Simulation summary

formula; space group; system; theory; remark; result; measured
PdCd7; Pmm2, orthorhombic; -; PET-OMAD-S (machine-learned potential); -; bulk modulus 72 GPa; -
ordered GeS1.5Se0.5; -; two-dimensional crystal, in the Sn2S3Se lattice; DFT (PBEsol); doubtful; ionization potential 6.44 eV; -
Ga3Al; P-6m2; -; revPBE; doubtful; "density of states within about 0.2 eV of the Fermi level 0.416 states/eV per atom; mean Fermi velocity 12.95 10⁵ m/s"; -
CdPbTe2; P3m1, trigonal; -; RPBE; -; calculated smallest direct gap 1.262 eV; -
TeO3; R-3c; -; DFT (PBE); -; calculated band gap 0.59 eV; band gap 3.25 eV (VF3-type rhombohedral (phase I, beta-TeO3), powder)
GaAs (gallium arsenide); P6_3/mmc, hexagonal; -; PBE+D3(BJ); -; volume 19.0 Å³/atom; GaAs (F-43m): volume 22.59 Å³/atom (diffraction)
PbBiO2Cl; Cmcm; -3% biaxial strain in the (100) plane, other dimensions held; DFT (PBEsol); -; "lowest optical phonon at the zone centre (negative if imaginary) 73.25 cm⁻¹; mean electronic relative permittivity 6.266; long-wavelength refractive index (mean over directions) 2.503"; -
Co3O4; Fd-3m; +3% biaxial strain in the (001) plane; rSCAN; doubtful; calculated band gap 0.00 eV; -
FeSi-type cobalt monosilicide; -; -4.5% (001) biaxial strain, out-of-plane dimension fixed; DFT (PBEsol); -; calculated band gap 0.00 eV; -
Co3Ni5Si8; Pm, monoclinic; -; GFN1-xTB (tight binding); -; volume 13.1 Å³/atom; -
NaCl-type strontium telluride; -; -; DFT (PBEsol); -; volume 36.0 Å³/atom; -
ordered In0.5Al0.5P0.5Sb0.5; Pmm2, orthorhombic; [010], [100] shear strain component = +1.5%; GW (G₀W₀@PBE); -; calculated smallest direct gap 0.578 eV; -
antiperovskite CdCNi3; -; -; DFT (PBE); -; volume 11.6 Å³/atom; -
MnCoB2; I-4m2, tetragonal; -; PET-OMat-S (machine-learned potential); -; elastic constant C44 174.8 GPa; -
Sn2TiNbO6; P4/mmm, tetragonal; -; revTPSS; doubtful: it includes the strain energy of another functional's geometry; formation energy -2.04 eV/atom; -
Mo9PtRuCu; P4mm, tetragonal; -; DFT (PBEsol); -; volume 14.8 Å³/atom; -